Computed values

monoclinic Sn5Si7 (space group Cm) / GGA-PBEsol / B_0 65 GPa
Ti2SeS (space group Imm2), (100) surface, 10.0 Å film / r²SCAN / work function 3.70 eV
awaruite (Ni3Fe), (111) face, 4.1 Å film / GGA-PBE (remark: doubtful) / DOS near E_F (about ±0.2 eV) 1.242 states/eV per atom
CdH2O2, F_{O} in a sheet, 1 in 14 / r²SCAN (remark: doubtful: the moment doesn't fit the electron count, so bands are partly filled on this k-mesh) / total spin moment per cell 0.556 μ_B / largest atomic spin magnetic moment 0.012 μ_B
Ga2PSb (space group R3m), (11-20) surface, 6.2 Å film / GGA-PBE / E_surf 0.49 J m⁻²
rhombohedral ScInN2(11-20) surface (space group R-3m), 4.9 Å film / r²SCAN / E_surf 2.54 J m⁻²
monoclinic Bi4S3Te3 (space group Cm) / PBE+D3(BJ) / ΔE_f -0.33 eV atom⁻¹
wurtzite CdSe (space group P63mc), (10-10) surface, 3.7 Å film / GGA-PBEsol / ionisation energy 5.59 eV [expt.: CdSe (P63mc): ionisation energy 6.65 eV]
Ge2Sb4SeTe7 (space group Cm), sheet, 2 layers / DFT-LDA (remark: doubtful) / work function 5.22 eV
NbMoB4 (space group P6/mmm), (11-20) surface, 4.6 Å film / GGA-PBEsol / work function 5.09 eV
trigonal ZrTiS2Se2 (space group P-3m1), S_{Se}⁰, 24-atom cell / DFT-LDA / DOS near E_F (about ±0.4 eV) 0.201 states/eV per atom
hexagonal TaMoSe4 (space group P-6m2), Mo_{Ta}⁰, under -0.75% of biaxial strain in the (0001) plane, 24-atom cell / PBE+D3(BJ) / average outward displacement of the defect's nearest neighbors -0.029 Å / maximum change in position of a host atom 0.031 Å
Ca2GeO4 (space group P21/c), Cl substituting for O (site 2 of 4), 1 in 16 / GGA-PBEsol / unit-cell parameter a 5.934 Å / cell length b 8.562 Å / length of lattice vector c 9.220 Å / avg. dopant–NN distance 2.630 Å / lattice volume change on a per-atom basis 5.325 %
Hf3S5Te, Sb_{Te} in a sheet, 1 in 4 / GGA-PBE / energy of substitution 2.07 eV
w-InN, Ga_{In}, 1 in 18 / MACE-MPA-0 (machine-learned potential) / energy of substitution -0.88 eV
hexagonal BN (space group P-6m2), Si_{N} (site 2 of 2), 1 in 18 / rev-vdW-DF2 / total spin moment per cell 1 μ_B / largest atomic spin magnetic moment 0.250 μ_B
monoclinic MoReS4 (space group Cm) / PBE+D3(BJ) / DOS near E_F (about ±0.2 eV) 0.447 states/eV per atom
monoclinic MoReS2Se2 (space group Cm), sheet, 1 layer / rev-vdW-DF2 (remark: doubtful: it includes the strain energy of another functional's geometry) / ΔE_f -0.48 eV atom⁻¹
L12 LaSn3 (space group Pm-3m) / GGA-PBE / theoretical density 7.366 g/cm3 / average nearest-neighbor distance 3.404 Å / unit-cell parameter a 4.815 Å / average bond length from Sn to its 12 closest atoms 3.404 Å [expt.: a = 4.778 Å (polycrystal, powder X-ray diffraction)]
body-centered cubic V, Mo_{V}, 1 in 32 / PET-OMat-S (machine-learned potential) / energy of substitution -0.28 eV
hexagonal MoRuP(10-10) surface (space group P-62m), 15.7 Å film / GGA-PBE / DOS near E_F (about ±0.2 eV) 0.921 states/eV per atom
orthorhombic SrI2 (space group Pnma) / PET-MAD-S 1.6+D3(BJ) (machine-learned potential) / volume per atom 42.1 Å^3/atom [expt.: volume 42.38 Å³/atom (diffraction)]
orthorhombic MnSeO3(100) surface (space group Pnma), 12.0 Å film / GGA-PBEsol (remark: not the ground state) / ionisation energy 5.20 eV
tetragonal TlSe(101) surface (space group I4/mcm), 10.3 Å film / DFT-LDA / average nearest-neighbor distance 2.706 Å / slab thickness d between the centres of the outermost atoms 8.860 Å / shortest interatomic distance d_min 2.550 Å
Al3P2As (space group Imm2), (010) surface, 11.7 Å film / CHGNet 0.3.0 (machine-learned potential) / E_surf 0.52 J m⁻²
orthorhombic CuS2(100) surface (space group Pnnm), 11.8 Å film / GGA-PBEsol / work function 5.25 eV
cubic CsBi2 (space group Fd-3m), Pb_{Bi}, 1 in 16 / GGA-PBEsol / energy of substitution 0.13 eV
SrCu2As2 (space group I4/mmm), (100) surface, 6.2 Å film / r²SCAN / work function 3.84 eV
monoclinic MgTiO3 (space group C2/m) / GGA-PBE / volume per atom 11.8 Å^3/atom [expt.: MgTiO3 (R-3): volume 10.25 Å³/atom (diffraction)]
Sn3SiGe4 (space group R3) / GFN1-xTB (tight binding) / volume per atom 23.8 Å^3/atom
Cd4SSeTe2 (space group Cm) / GGA-PBE (remark: doubtful: it includes the strain energy of another functional's geometry) / ΔE_f -0.52 eV atom⁻¹
cubic PdMg3(111) surface (space group Pm-3m), 7.2 Å film / GGA-PBE (remark: doubtful: it includes the strain energy of another functional's geometry) / E_surf 0.80 J m⁻²